Calculations on the (100) facet of O2 Zr1 in Pca21 (5.3 Å thick film) with DFT (PBE) yield an E_vac − E_CBM of 3.49 eV. In the lab, O2 Zr1 (phase not stated) shows an electron affinity of 2.5 eV. Calculations on the (010) surface of SrCl2 in Pnnm (16.6 Å film) with DFT (PBE) yield an E_vac − E_CBM of 2.43 eV. Calculations on the (110) facet of rutile-type SiO2 (12.0 Å thick film) with PBE+D3(BJ) yield an E_vac − E_CBM of 4.07 eV. In the lab, SiO2 (phase not stated) shows an electron affinity of 0.9 eV. Calculations on the (110) facet of zinc-blende GaP in F-43m (9.7 Å thick film) with PBE0@PBE yield an E_vac − E_CBM of 3.78 eV. As measured, it has an electron affinity of 3.45 eV (single crystal, (110) face, cleaved surface, approximate preliminary value, photoemission). With rev-vdW-DF2, we obtain for the (110) facet of In2 O3 in C2/m (12.7 Å thick film) an E_vac − E_CBM of 5.36 eV. Experiment gives In2 O3 (Ia-3) an electron affinity of 4.3 eV. With DFT (PBEsol), we obtain for the (100) facet of Se1 Te2 Zn3 in Imm2 (8.4 Å thick film) an E_vac − E_CBM of 3.50 eV. Calculations on the (010) facet of O2 Sn1 Sr1 in P21/m (8.9 Å thick film) with DFT (PBEsol) yield an E_vac − E_CBM of 1.98 eV. Calculations on the (001) facet of Nb1 Ni1 O4 in P2/c (7.5 Å thick film) with HSE06 hybrid DFT (remark: doubtful: this k-mesh is coarse for a metal) yield an E_vac − E_CBM of 6.52 eV. With HSE06 hybrid DFT, we obtain for the (110) facet of zinc-blende AlP (5.8 Å thick film) an E_vac − E_CBM of 5.04 eV. Calculations on a 2D sheet of Ga4 In2 S5 Se1 in Cm (thickness 1 layer) with PBE+D3 (remark: doubtful) yield an E_vac − E_CBM of 4.20 eV. Calculations on the (11-20) facet of Cd1 Hg1 Se1 Te1 in P3m1 (11.4 Å thick film) with DFT (PBE) yield an E_vac − E_CBM of 4.39 eV. Calculations on the (10-10) facet of Al5 Ga1 N6 in P31m (14.1 Å thick film) with PBE0@PBE yield an E_vac − E_CBM of 2.28 eV. Calculations on the (10-10) facet of wurtzite InP in P63mc (14.5 Å thick film) with DFT (PBEsol) yield an E_vac − E_CBM of 4.35 eV. When InP (F-43m) is measured, the electron affinity is 4.5 eV. With HSE06@PBE, we obtain for a 2D sheet of portlandite (CaH2O2) (2-layer stack) an E_vac − E_CBM of 0.88 eV. With PBEsol+D3(BJ), we obtain for the (11-20) facet of Cd1 Se2 Zn1 in P3m1 (8.2 Å thick film) an E_vac − E_CBM of 4.13 eV. Calculations on the (001) surface of SnS2 in Fd-3m (7.9 Å film) with DFT (PBE) yield an E_vac − E_CBM of 5.02 eV. Experiment gives SnS2 (2H polytype, hexagonal layered, P-3m1) an electron affinity of 4.16 eV (single crystal, (001) face, 300 K, IPES and XPS secondary electron cut-off). Calculations on a 2D sheet of B1 N1 in P-6m2 (2-layer stack) with DFT-LDA (remark: doubtful) yield an E_vac − E_CBM of 1.82 eV. In experiments on B1 N1 (cubic, F-43m), the electron affinity is -0.3 eV. With DFT-LDA, we obtain for the (11-20) facet of Al1 Ga2 Sb3 in P3m1 (6.6 Å thick film) an E_vac − E_CBM of 4.71 eV. Calculations on the (010) facet of baddeleyite-type NbNO (7.5 Å thick film) with r2SCAN meta-GGA yield an E_vac − E_CBM of 2.03 eV. With DFT (PBEsol), we obtain for the (010) facet of Li1 Na1 S2 in C2/m (9.2 Å thick film) an E_vac − E_CBM of 3.62 eV. Calculations on a 2D sheet of Pt1 S2 Se2 Sn1 in P2/m (thickness 1 layer) with HSE06@PBE yield an E_vac − E_CBM of 4.55 eV. Calculations on the (11-20) facet of As2 Ga2 In1 Sb1 in P3m1 (6.3 Å thick film) with DFT-LDA yield an E_vac − E_CBM of 4.76 eV. With DFT-LDA, we obtain for a 2D sheet of Se1 Te1 W1 in P-3m1 (3-layer stack) (remark: doubtful) an E_vac − E_CBM of 4.09 eV. Calculations on the (11-20) facet of Al1 Ga1 N1 P1 in P3m1 (3.5 Å thick film) with HSE06 hybrid DFT yield an E_vac − E_CBM of 2.87 eV.